r2SCAN predicts that La3RhS2 (I4/mmm) has a V/N of 26.1 Å3/atom.

rev-vdW-DF2 gives trigonal SnW$_2$TaS$_8$ (P3m1, no. 156) (+1% uniaxial strain along [11-20]) a V/N of 19.4 Å3/atom.

SOGGA11 predicts that monoclinic CdSn$_2$Pb$_3$Te$_6$ (C2/m, no. 12) (at 1 GPa) has a V/N of 30.9 Å3/atom.

PET-MAD-S 1.6+D3(BJ) (machine-learned potential) gives MgZn4Se4Te (Imm2) a V/N of 24.1 Å3/atom.

PET-MAD-S 1.6 (machine-learned potential) predicts that GeBi2S2Te2 (Imm2) (at 2 GPa) has a V/N of 28.9 Å3/atom.

r2SCAN predicts that trigonal Nb$_2$Ta$_3$CN$_4$ (P3m1, no. 156) has a V/N of 10.9 Å3/atom.

EAM (force field) predicts that triclinic Al$_9$Ag$_2$Cu$_4$ (P-1, no. 2) has a V/N of 15.5 Å3/atom.

r2SCAN predicts that tetragonal Au$_8$Hf (I4/mmm, no. 139) has a V/N of 17.9 Å3/atom.

rVV10 predicts that monoclinic C$_{10}$H$_8$Br$_2$Fe (P2$_1$, no. 4) (at 2 GPa) has a V/N of 10.2 Å3/atom. As measured, C10H8Br2Fe (P21) at ambient pressure has a volume of 11.53 Å³/atom (100 K, diffraction).

PBEsol predicts that orthorhombic Al$_6$Ag$_5$ (Immm, no. 71) has a V/N of 16.8 Å3/atom.

MACE-MPA-0 (machine-learned potential) gives tetragonal In$_2$AgCuBa$_4$O$_8$ (I4/mmm, no. 139) a V/N of 20.5 Å3/atom.

EAM (force field) predicts that monoclinic Cu$_5$AgNi$_2$ (C2/m, no. 12) (+3% uniaxial strain along [001]) has a V/N of 12.6 Å3/atom.

LDA predicts that Ag8In2SnPbSb4 (Cmmm) has a V/N of 21.8 Å3/atom.

r2SCAN predicts that tetragonal neptunium (P4/nmm, no. 129) (+1.2% biaxial strain in the (001) plane) has a V/N of 18.4 Å3/atom. Measurements on unstrained Np (Pnma) find a volume of 19.22 Å³/atom (diffraction).

r2SCAN gives orthorhombic HfSi$_2$O$_6$ (C222, no. 21) (at 10 GPa) a V/N of 15.2 Å3/atom.

r2SCAN predicts that TiNi5 (C2/m) has a V/N of 11.1 Å3/atom.

r2SCAN predicts that triclinic Zn$_2$Ag$_3$Cu$_3$Ba$_8$ (P1, no. 1) has a V/N of 35.3 Å3/atom.

PBEsol gives tetragonal PdPtIr$_2$ (P4/mmm, no. 123) a V/N of 14.4 Å3/atom.

rev-vdW-DF2 gives rutile-type silicon(IV) oxide a V/N of 8.0 Å3/atom. When it is measured, the volume is 7.75 Å³/atom (diffraction).

HSE12 gives cubic MoBaS$_3$ (Pm-3m, no. 221) a V/N of 21.5 Å3/atom.

r2SCAN gives tetragonal InBiCu$_2$Se$_4$ (I-42m, no. 121) a V/N of 26.2 Å3/atom.

PBEsol gives Sr2ZrPbO6 (C2/m) a V/N of 14.2 Å3/atom.

SOGGA11 predicts that monoclinic Hf$_3$As$_4$ (C2/m, no. 12) has a V/N of 23.0 Å3/atom.

PET-OMat-S (machine-learned potential) predicts that Ba2TiSnO6 (P4/mmm) (+1.5% uniaxial strain along [001]) has a V/N of 14.0 Å3/atom.

r2SCAN+D3(BJ)-ATM gives triclinic C$_{18}$H$_{10}$Cl$_2$ (P-1, no. 2) (at 2 GPa) a V/N of 9.3 Å3/atom. In the lab, C18H10Cl2 (P-1) at ambient pressure shows a volume of 10.80 Å³/atom (293 K, diffraction).

PBEsol predicts that orthorhombic Re$_2$U (Cmcm, no. 63) (+1% biaxial strain in the (001) plane) has a V/N of 17.7 Å3/atom. When unstrained Re2U (Cmcm) is measured, the volume is 18.12 Å³/atom (diffraction).

SCAN+rVV10 predicts that L12 FePt3 (Pm-3m) (remark: not the ground state) has a V/N of 14.1 Å3/atom. In experiments on it, the volume is 14.42 Å³/atom (diffraction).

r2SCAN predicts that tetragonal TaCrSr$_2$O$_6$ (P4/mbm, no. 127) (spins ferromagnetic) has a V/N of 12.3 Å3/atom.

r2SCAN gives triclinic Al$_2$Ga$_2$PSb$_3$ (P1, no. 1) a V/N of 26.7 Å3/atom.

PBEsol predicts that Ca2Au2Ga3Al (Cm) has a V/N of 19.4 Å3/atom.

r2SCAN+D3(BJ) predicts that triclinic C$_4$H$_5$NO$_4$S (P-1, no. 2) (-1% biaxial strain in the (100) plane) has a V/N of 9.8 Å3/atom. Experiment gives unstrained C4H5NO4S (P-1) a volume of 10.29 Å³/atom (150 K, diffraction).

vdW-DF gives Na2HgGeS4 (I-42m) a V/N of 26.8 Å3/atom.